DFT results

Formula	Symmetry	System	Method	Result	expt.
NaLa	#164	-	DFT (r2SCAN)	ρ_calc 3.59 g/cm^3; cohesion energy 2.48 eV/atom	-
Tl4V2O7	#164	-	hybrid DFT (HSE06)	theoretical minimum direct energy gap 3.17 eV	-
PrCd3P3	P63/mmc	-	DFT (r2SCAN)	E_f -0.63 eV/atom	-
Ca2RhSi3	P6/mmm	-	DFT (r2SCAN)	E_f -0.68 eV/atom	-
(001) CsPtSn4 surface	#140	alt. termination	DFT-PBE	γ_surf 0.24 J/m^2	-
Li3MgTcO6	#5	-	r²SCAN+rVV10	mean atomic volume 9.2 Å3/atom	-
SnWO4	P213	-	DFT (r2SCAN)	mean atomic volume 16.6 Å3/atom	SnWO4 (Pnna): volume = 13.65 Å³/atom (diffraction)
(001) CsCo2P2 surface	#139	different surface termination, without spin polarization	r²SCAN+rVV10	γ_surf 0.88 J/m^2	-
Ni4ZnB4	#59	-	DFT (r2SCAN)	mean atomic volume 8.6 Å3/atom	-
NiCu2Zn3	P-3m1	(10-12) surface	learned potential, on a structure that it relaxed and DFT didn't	hydrogen adatom adsorption energy E_ad predicted by an ML potential on its own relaxed structure -0.32 eV; CH3 adsorption energy from relaxation with a machine-learned potential 0.93 eV; hydrogen adsorption energy minus CH3 adsorption energy, relaxed and evaluated with a machine-learning interatomic potential -1.26 eV	-
CH3NH2 on a Si–Si dimer of Si(100) at +1.5% strain	-	-	CCSD(T) embedded in MP2	non-dissociative binding energy 1.41 eV; energy barrier for H migration 0.757 eV; binding energy of the dissociated state 2.59 eV; energetic stabilisation on dissociation of the adsorbate 1.18 eV	-
(0001) EuCuP surface	#194	-	DFT (r2SCAN)	r²SCAN co-adsorption energy of adjacent CH4 fragments 0.63 eV; adsorption energy of intact CH4 (r²SCAN) -0.19 eV	-
(001) La2AuO2 surface	#139	-	r²SCAN+rVV10	γ_surf 0.94 J/m^2	-
YInF6	#148	-	r²SCAN+rVV10	electron DOS mass 0.63 m_0; electron effective mass in the lightest direction 0.62 m_0; heaviest principal electron mass 0.65 m_0; energy separation to the next conduction band at the CBM 2.84 eV; m*_DOS,h 24.55 m_0; minimum eigenvalue of the hole effective-mass tensor 10.05 m_0	-
Tl2CdCl4	#64	-	r²SCAN+rVV10	mean atomic volume 29.4 Å3/atom	-
Fe2PdCuSb2	P4mm	-	DFT (r2SCAN)	maximum local magnetic moment 2.92 μ_B; μ_0M_s 0.65 T; magnitude of the spin polarization at the Fermi level 29 %; energy advantage of parallel spin alignment over the best alternative arrangement 13 meV per magnetic atom	-
Ba2WO5	#62	-	DFT (r2SCAN)	E_f -2.95 eV/atom	-
Mo3O2S7	#38	-	r²SCAN+D4	mean atomic volume 20.4 Å3/atom	-
1×10¹³ cm⁻³ Be-doped GaP with +0.6% lattice strain	-	-	VASP (PBEsol)	E_bind 43.0 meV; RMS radius 2.59 nm; carrier freezeout temperature (T_fo) 49.7 K	-
(130) LaPtH surface	#63	-	r²SCAN+rVV10	workfunction 3.17 eV	-
Na4SiS4	#114	-	DFT (r2SCAN)	theoretical band-gap energy 3.45 eV	-
3-fold coordinated fluorine atom in a 3 nm HfO2 dielectric (1.6 nm SiO2 underlayer, −0.2 V dipole)	-	-	HSE06 trap levels in a multiphonon trap-assisted tunnelling and Tsu-Esaki device model	decimal logarithm of the gate current per unit area in amperes per square centimetre -4.65	-
Ni3Pd2Sb6	#164	-	DFT (r2SCAN)	ρ_calc 8.69 g/cm^3; cohesion energy 3.68 eV/atom; Fermi-level density of states 0.418 per eV per atom	-
BaSiN2	#64	-	r²SCAN+rVV10	ρ_calc 5.33 g/cm^3; signed distance to the hull of all other phases (positive above) -134 meV/atom; cohesion energy 5.61 eV/atom	-